We ran revPBE+D3(BJ) on Al2InAs3 [P3m1, No. 156] and found that its computed smallest direct gap is 1.052 eV.
We ran r2SCAN meta-GGA on zincblende aluminum antimonide and found that its computed smallest direct gap is 2.002 eV. Measurements on it find a smallest direct gap of 2.15 eV.
When MgCaS2 [P4/mmm, No. 123] (lattice parameters set to SrMgS2 values) is calculated with HSE06 hybrid DFT, the computed smallest direct gap is 2.696 eV.
We ran HSE06 hybrid DFT on Si6Ge5Sn [Cm, No. 8] and found that its computed smallest direct gap is 0.910 eV.
We ran PBE0@PBE on ordered Cd0.5Mg0.5S [P3m1, No. 156] and found that its computed smallest direct gap is 3.561 eV.
When 3C-SiC [F-43m] (+2% biaxial strain in the (111) plane) is calculated with GW (G0W0@LDA), the computed smallest direct gap is 5.457 eV. In experiments on unstrained SiC (3C, F-43m), the smallest direct gap is 5.8 eV (X5v-X1c critical point transition, assigned with band calculation, reflectivity).
When SnHfS3Se [P3m1, No. 156] (+1.2% [1-100] uniaxial strain) is calculated with GW (G0W0@LDA), the computed smallest direct gap is 1.871 eV.
When hexagonal BaTiO3 [P63/mmc] is calculated with optB88-vdW, the computed smallest direct gap is 1.735 eV. Experiment gives BaTiO3 (P4mm) a smallest direct gap of 3.05 eV (298 K, optical absorption).
When ZnMg3Si2O8 [R-3m, No. 166] is calculated with PBEsol+D3(BJ), the computed smallest direct gap is 3.765 eV.
When Pb4SSe3 [Imma] is calculated with HSE03, the computed smallest direct gap is 0.552 eV.
We ran HSE06+D3(BJ) on a two-dimensional crystal of CuLiBr2 (+1% in-plane uniaxial strain perpendicular to the shortest lattice vector) and found that its computed smallest direct gap is 4.044 eV.
When BaCl2 [P-62m] (-3% uniaxial strain along [0001], other dimensions held) is calculated with PBE0@PBE, the computed smallest direct gap is 6.459 eV.
When zinc-blende InP [F-43m] is calculated with DFT (PBE), the computed smallest direct gap is 0.420 eV. Measurements on it find a band gap of 1.34 eV (zinc blende, 300 K).
When ZnWO4 (zinc tungstate) [F-43m, No. 216] (lattice parameters set to ZnTeO4 values) is calculated with PBE0@PBE, the computed smallest direct gap is 7.432 eV.
We ran PBE0@PBE on beta-GaAlO3 [C2/m] (+3% uniaxial strain along [010]) and found that its computed smallest direct gap is 5.553 eV. Measurements on GaAlO3 (alloy, R-3c) find a band gap of 6.45 eV (film, XPS energy-loss onset).
We ran GW (G0W0@PBE) on GaBAsP [R3m, No. 160] and found that its computed smallest direct gap is 1.985 eV.